Task: estimate the PBE result for R-MnO2.
Answer: atomic volume 10.2 Å³/atom
Measurements on it find a volume of 9.87 Å³/atom (diffraction).

Q: What does r²SCAN+rVV10 give for CdMg3Se4 in #38?
A: The atomic volume is 27.8 Å³/atom.

Q: What does r2SCAN give for RuLaSi3 in #107?
A: The atomic volume is 18.1 Å³/atom.

Q: What does r²SCAN+rVV10 give for Sr3PtCu2As3 in P-62m?
A: The atomic volume is 22.5 Å³/atom.

Q: What does PBE give for NdLiOS in #129?
A: The atomic volume is 17.2 Å³/atom.

Q: What does r²SCAN+U give for Li3Co2Fe2O8 in C2/m?
A: The atomic volume is 8.8 Å³/atom.

Task: estimate the r²SCAN+U result for Co2Mg4SiO8 in #139.
Answer: atomic volume 9.7 Å³/atom

Task: estimate the r2SCAN result for In2PtCaBa4 in #69.
Answer: atomic volume 40.1 Å³/atom